DFT results

[DFT (PBEsol)] GeBiSbS4 (space group R3m, #160), ultrathin sheet, 2-layer slab: theoretical minimum direct energy gap = 0.533 eV
[DFT (PBEsol)] AuCuSn2(11-20) surface (space group P-3m1, #164), 4.2 Å thick film: average distance from each atom to its closest neighbor = 2.603 Å, extent of the slab's atomic coordinates along the surface normal = 2.257 Å, min. internuclear distance = 2.595 Å
[vdW-DF2] Ni3Cl5Br (space group Cm, #8), ultrathin sheet, 2-layer slab (remark: doubtful): IP = 6.66 eV
[DFT (PBE)] sodium (Na) (space group Pm-3n, #223) (remark: doubtful): cell volume per atom = 37.4 Å³/atom [expt.: Na (Im-3m): volume 37.98 Å³/atom (78 K, diffraction)]
[DFT (PBEsol)] bismuth oxyselenide (Bi2O2Se) (space group I4/mmm, #139), (100) surface plane, 7.7 Å thick film: IP = 4.90 eV [expt.: Bi2O2Se (I4/mmm): ionisation energy 5.1 eV (n-type, valence band level)]
[HSE06@PBE] Ge5Si(11-20) surface (space group P3m1, #156), H-terminated 4.0 Å slab: theoretical E_gap = 2.53 eV
[DFT (PBE)] Al3InN4 (space group P3m1, #156): cell volume per atom = 11.9 Å³/atom
[DFT (PBE)] PbSn3O8 (space group Cmmm), (010) surface, 10.4 Å film: surface energy γ = 0.83 J/m^2
[r2SCAN meta-GGA] Cd6Se5Te (space group R3, #146), point defect Te_{i}×, 24-atom supercell, elemental reference states (remark: doubtful: it includes the strain energy of another functional's geometry): formation enthalpy = 2.44 eV
[PET-OMAD-S (machine-learned potential)] W3MoS4Se4 (space group P-6m2, #187), point defect Cl_{Se} (next to 3 Mo), 1 out of 12 (remark: doubtful: it includes the strain energy of another functional's geometry): substitution energy E_sub = 0.25 eV
[DFT-LDA] IrPtGeSi(010) surface (space group Pmc21, #26), 12.2 Å thick film: theoretical E_gap = 0.00 eV
[r2SCAN meta-GGA] Cd2MgZnTe4 (space group P-42m, #111): hole effective mass (harmonic mean over directions) = 0.281 m_0
[MACE-MPA-0 (machine-learned potential)] ZrSc3InGa (space group P3m1): bulk elastic modulus = 71 GPa
[PET-OMat-S (machine-learned potential)] Ga4Sb3P (space group P-43m): bulk elastic modulus = 50 GPa
[DFT (PBEsol)] MgSn2Br6 (space group P-31m): hole effective mass (harmonic mean over directions) = 0.501 m_0, G_Hill = 10.84 GPa, modulus of elasticity (Hill average) = 29.32 GPa, c11 = 43.83 GPa, c12 = 26.38 GPa
[DFT (PBEsol)] pyrite copper ditelluride, point defect Ag_{Cu}, 1 out of 8: electronic density of states near the Fermi level (within about 0.4 eV) = 0.613 states/eV per atom